Calculated properties

| Compound | Symmetry | System | Theory | Result | expt. |
|---|---|---|---|---|---|
| ordered Ge0.5Si0.5O2 | Cmmm, No. 65 | - | MGGAC | calculated lowest direct bandgap 4.719 eV | - |
| CsFeSb | P4/nmm, No. 129 | - | HSE06 | maximum atom-resolved spin moment 3.146 μ_B | - |
| hcp Co | P63/mmc, No. 194 | moments aligned in the same direction | HSE06 | calculated band gap 0.00 eV | Co (P63/mmc): band gap = 0 eV (a metal, no gap) |
| Be5Fe | F-43m, No. 216 | under uniaxial strain of -1.5% in the [001] direction | PBEsol | E(ε) − E(0) 1.437 meV per atom; tension-positive uniaxial stress -3.767 GPa | - |
| Cd3SeTe2 | I4/mmm, No. 139 | - | WC | formation enthalpy -0.31 eV atom⁻¹ | - |
| LiCrTe2 | P-3m1, No. 164 | ↑↑↓ | r²SCAN+SOC | maximum atom-resolved spin moment 3.288 μ_B; maximum absolute site-resolved orbital moment m_orb 0.030 μ_B; energy relative to the ferromagnetically initialized state -1.494 meV per Cr atom | LiCrTe2 (P-3m1): ordered moment = 3.09 μB (for Cr, 1.8 K, neutron powder diffraction) |
| Sr4Al5Si | Amm2, No. 38 | - | PBEsol | mean atomic volume 28.1 Å3/atom | - |
| HfZrB | P2/m, No. 10 | +1.6% isotropic strain within the (001) plane | r2SCAN | mean atomic volume 17.0 Å3/atom | - |